Calculated properties

formula & symmetry & case & method & remark & result & measured \\
\hline
CoCuAl2 & R3m, rhombohedral & - & AM05 & doubtful & Fermi-surface average of vF 3.080 10⁵ m/s & - \\
Sr2ZrPbO6 & Fm-3m, cubic & fixed Ba2ZrPbO6 cell & optB88-vdW & - & me* 0.37 m_e & - \\
HfTiGe2 & Cmmm, orthorhombic & (100) plane strained biaxially by +0.75% & DFT (PBEsol) & - & lattice parameter along the a axis 3.774 Å; lattice constant b 4.799 Å; c-axis length 7.530 Å; calculated density 9.050 g/cm^3; avg. NN distance rNN 2.635 Å; distance from hafnium to the closest atom in its first coordination shell 2.729 Å & - \\
CsCl-type CaPd & - & - & MACE-MPA-0 (machine-learned potential) & - & average volume per atom 21.9 Å^3/atom & - \\
ScGe2SbTe5 & P3m1 & +1.2% uniaxial strain along [11-20] & rev-vdW-DF2 & - & total energy per atom referenced to zero strain 0.763 meV atom⁻¹; uniaxial stress σ (positive in tension) 0.728 GPa & - \\
Sr2ZrNbO6 & P4/mmm, tetragonal & - & DFT (PBEsol) & - & average volume per atom 13.5 Å^3/atom & - \\
Ga5AlN6 & Cm & at 5 GPa & PET-MAD-S 1.6 (machine-learned potential) & - & average volume per atom 10.9 Å^3/atom & - \\
Sc2BiSbSe4Te2 & - & two-dimensional (2D) nanosheet & DFT (PBEsol) & doubtful & E_vac − E_VBM 4.58 eV & - \\
HfSnSe4 & P-3m1 & +1.6% biaxial strain in the (0001) plane & optB88-vdW & doubtful: the gap is so narrow that the bands may be inverted & me* 0.40 m_e & - \\
WMoN2 & P3m1, trigonal & - & DFT (PBEsol) & - & lattice parameter along the a axis 5.677 Å; c-axis length 5.675 Å; calculated density 12.91 g/cm^3; avg. NN distance rNN 2.144 Å & - \\
zinc-blende GaP & - & fixed AlP cell & DFT (PBE) & without LO-TO splitting & highest-frequency Γ mode without LO–TO splitting 343 cm⁻¹ & unstrained GaP (zincblende, F-43m): highest zone-centre phonon = 365 cm⁻¹ (quoted experimental phonon frequency) \\
Hf3V2 & P3m1, trigonal & - & DFT (PBEsol) & - & calculated density 11.37 g/cm^3; avg. NN distance rNN 2.784 Å; lattice parameter along the a axis 3.102 Å; c-axis length 22.33 Å; avg. NN distance at the V site (12 neighbors) 2.910 Å & - \\
Li2ZnTiH8 & P-1, triclinic & - & mBJ & doubtful & me* 1.62 m_e & - \\
TaPtS4 & P2/m, monoclinic & 3 GPa & PBE+D3(BJ) & - & average volume per atom 17.9 Å^3/atom & - \\
8H-SiC & - & +0.75% [11-20] uniaxial strain & optB88-vdW & - & me* 0.40 m_e & unstrained SiC (α, wurtzite, P63mc): electron mass = 0.6 m_e \\
CdSnS2 & R3m & +0.75% uniaxial strain along [1-100] & PBE+D3(BJ) & - & softest optical mode frequency at q = 0 (negative if unstable) 35.45 cm⁻¹ & - \\
Bi2Te2Se & - & two-dimensional (2D) nanosheet, strained +1.6% along both in-plane axes & DFT (PBEsol) & - & softest optical mode frequency at q = 0 (negative if unstable) 35.75 cm⁻¹ & - \\
melonite (NiTe2) & - & (10-10) plane strained biaxially by +1.5% & DFT (LDA) & without LO-TO splitting & highest-frequency Γ mode without LO–TO splitting 225 cm⁻¹ & - \\
PbSbAsO6 & P-31c, trigonal & - & DFT (PBEsol) & - & average volume per atom 13.7 Å^3/atom & - \\
ReO3-type WO3 & - & +1% [001] uniaxial strain & rev-vdW-DF2 & - & softest optical mode frequency at q = 0 (negative if unstable) -315.4 cm⁻¹ & - \\
AgInI2 & I4/mcm & -1% biaxial strain in the (110) plane & LDA (VWN) & - & calculated band gap 0.66 eV & - \\
HfMoN2 & P-3m1 & - & DFT (PBEsol) & doubtful: it includes the strain energy of another functional's geometry & E_f -1.25 eV atom⁻¹ & - \\
TiAlN2 & R3m, rhombohedral & - & PET-MAD-S 1.6 (machine-learned potential) & without LO-TO splitting & highest-frequency Γ mode without LO–TO splitting 750 cm⁻¹ & - \\
Y2ScGaN4 & P4mm & on the lattice of Y2ScInN4 & WC & - & harmonic mean of the directional hole effective masses 0.350 m_e & - \\